Computed values

Within PET-OMAD-S+D3(BJ) (machine-learned potential), Hf3SeS5 in #157 is found to have a Voigt–Reuss–Hill shear modulus of 33.17 GPa, a Young's modulus E in the Hill approximation of 80.62 GPa, an elastic modulus C11 of 137.6 GPa, an elastic modulus C12 of 26.05 GPa, an elastic modulus C13 of 18.00 GPa and an elastic modulus C33 of 60.06 GPa.
A15 SnNb3 in #223 was studied in PW91, where its cell volume per atom equals 19.0 Å^3/atom. When it is measured, the volume is 18.64 Å³/atom (diffraction).
A neutral H interstitial defect (H_{i}) in GaInCdSe4 in #82 (35-atom supercell) was studied in DFT (PBE), where its largest displacement of a host atom equals 0.410 Å.
Within PBE0+D4, a neutral O vacancy defect (VO) in α-Al2O3 (40-atom supercell) is found to have a theoretical widest band gap in the vicinity of the Fermi level of 5.841 eV and a theoretical highest occupied to lowest unoccupied eigenvalue gap of 5.841 eV. When undoped Al2O3 (α, R-3c) is measured, the band gap is 8.7 eV (single crystal).